{"compound": "orthorhombic CaBa2S3", "space_group": "Immm, orthorhombic", "system": "same cell size and shape as Ba2SrS3", "method": "PBEsol", "remark": "without LO-TO splitting", "ω_max(Γ) [cm-1]": 214}
{"compound": "tetragonal SnCdPb2Te4", "space_group": "P4mm, tetragonal", "system": "-1.6% equibiaxial strain in (110)", "method": "PBEsol", "remark": "without LO-TO splitting", "ω_max(Γ) [cm-1]": 129}
{"compound": "Cs3AgAuCl2Br3", "space_group": "I4mm", "method": "MACE-MPA-0 (machine-learned potential)", "heat of formation [eV/atom]": -1.28}
{"compound": "MgMoF6", "space_group": "R-3", "method": "HSE06", "cell volume per atom [Å3/atom]": 15.1}
{"compound": "rhombohedral B5Bi2As2Sb", "space_group": "R3m, rhombohedral", "method": "HISS", "theoretical VBM–CBM gap [eV]": 1.16}
{"compound": "orthorhombic Al2Ti", "space_group": "Pmmn, orthorhombic", "method": "optB88-vdW", "cell volume per atom [Å3/atom]": 16.7, "measured": "Al2Ti (Cmmm): volume = 16.09 Å³/atom (diffraction)"}
{"compound": "ZrAuGa", "space_group": "F-43m", "system": "+1.5% uniaxial strain along [001]", "method": "r²SCAN+rVV10", "cell volume per atom [Å3/atom]": 20.4}
{"compound": "Ti2SSe2Te", "space_group": "P3m1", "method": "r²SCAN+rVV10", "lowest zone-center optical phonon frequency (negative if imaginary) [cm-1]": 27.64}